First-principles data

Compound & Space group & System & Theory & Remark & Result & expt. \\
\hline
GaIn$_{5}$Y$_{6}$ & Cmmm, orthorhombic & - & DFT (PBEsol) & - & lowest optical phonon at the zone centre (negative if imaginary) 29.16 cm⁻¹ & - \\
IrSF & - & Pb substituting for Ir in a sheet, 1 in 12 & HSE12s & doubtful: differences from other cells or methods may come from unequal k-meshes, smearings or other settings & calculated gap between filled and empty levels 0.253 eV & - \\
MoWCr$_{2}$N$_{4}$ & P$\bar{6}$m2, hexagonal & (11$\bar{2}$0) face, 4.2 Å thin film & r2SCAN meta-GGA & - & calculated band gap 0.0 eV & - \\
Mg$_{3}$SiGe & Pmc2$_{1}$, orthorhombic & - & DFT (PBEsol) & - & formation energy -0.1 eV per atom & - \\
LaMnRuP2 & I-4m2 & (100) surface, 6.0 Å film & r2SCAN meta-GGA & doubtful & work function 3.6 eV & - \\
alpha-PbO2-type tin(IV) oxide & Pbcn, orthorhombic & - & DSH & - & calculated widest gap near the Fermi level 4.434 eV; calculated gap between filled and empty levels 4.434 eV & SnO2 (Pbcn): band gap = 3.74 eV (film, optical transmission) \\
Sn$_{5}$GeSe$_{6}$ & C2/m, monoclinic & (010) face, 12.5 Å thin film & HSE12s & - & calculated band gap 1.1 eV & - \\
Cu$_{9}$Ag & C2/m, monoclinic & (010) face, 3.6 Å thin film & HISS & - & calculated band gap 0.0 eV & - \\
NbSeO$_{5}$ & P1, triclinic & Sc$_\text{Nb}$ defect (6-fold site), 1 in every 4 substituted & r2SCANh & - & calculated widest gap near the Fermi level 3.740 eV; calculated gap between filled and empty levels 3.740 eV & - \\
MnLi$_{2}$TeO$_{6}$ & R3, rhombohedral & Te-site vanadium, 1 in every 4 substituted & HISS & - & net spin moment of the cell 11 μB; largest spin moment on one atom 2.782 μB & - \\
Cd$_{3}$BeS$_{4}$ & I$\bar{4}$2m, tetragonal & - & r2SCAN meta-GGA & - & volume 22 Å³ per atom & - \\
RuMgBa$_{2}$O$_{6}$ & Fm$\bar{3}$m, cubic & Mo$_\text{Ru}$ defect, 1 in every 4 substituted & PBEsol+DMFT & not the ground state & largest lasting moment of a d shell in the paramagnet 1.383 μB; largest instantaneous moment of a d shell 2.068 μB & - \\
TlMgKSiTe$_{4}$ & I222, orthorhombic & Ga$_\text{Mg}$ defect, 1 in every 4 substituted & PET-OMat-S (machine-learned potential) & - & substitution energy 1.2 eV & - \\
Mn$_{3}$TeO$_{8}$ & P2, monoclinic & neutral Li$_\text{i}$ defect, 24-atom host supercell, chemical potentials taken from the elemental phases & DFT (PBEsol) & - & formation energy -2.1 eV & - \\
AlIn$_{7}$P$_{8}$ & Fmm2, orthorhombic & neutral Li$_\text{i}$ defect, 32 atoms/cell & HSE06 hybrid DFT & - & calculated widest gap near the Fermi level 1.620 eV; calculated gap between filled and empty levels 0.000 eV & - \\
ZnRh$_{2}$Ta & I4/mmm, tetragonal & (100) face, 10.2 Å thin film & r2SCAN meta-GGA & - & work function 4.7 eV & - \\
GaIn$_{4}$N$_{5}$ & R3m, rhombohedral & - & r2SCAN meta-GGA & - & lattice constant a 3.464 Å; lattice constant c 42.61 Å & - \\
Y6RuGa2 & P-62m & (10-10) surface, 6.7 Å film & SevenNet-l3i5 (machine-learned potential) & - & surface energy 0.8 J/m² & - \\
CoPtNi2 & I-4m2 & - & PBEsol+SOC & - & magnetic moment 0.8 μB per atom & - \\
Fe5Co4Pd & P4/m & - & DFT (PBEsol) & - & transverse speed of sound in a polycrystal 2.647 km/s; elastic Debye temperature 393.3 K & - \\
Al$_{2}$AuMg$_{8}$ & Immm, orthorhombic & (001) face, 21.4 Å thin film & r2SCAN meta-GGA & - & work function 4.0 eV & - \\
Ti$_{4}$C$_{2}$GeSn & P$\bar{6}$m2, hexagonal & (11$\bar{2}$0) face, 7.8 Å thin film & r2SCAN+rVV10 & - & density of states within about 0.2 eV of the Fermi level 0.502 states/eV per atom & - \\
Zr$_{8}$Sc & - & (10$\bar{1}$0) slab, ~7 Å slab cut parallel to the {11-20} planes of the hexagonal parent structure & HSE06 hybrid DFT & - & density of states within about 0.2 eV of the Fermi level 1.123 states/eV per atom & - \\
Al$_{3}$Cu$_{2}$Ta$_{3}$ & P3m1, trigonal & (11$\bar{2}$0) face, 10.9 Å thin film & HSE06 hybrid DFT & - & calculated band gap 0.0 eV & - \\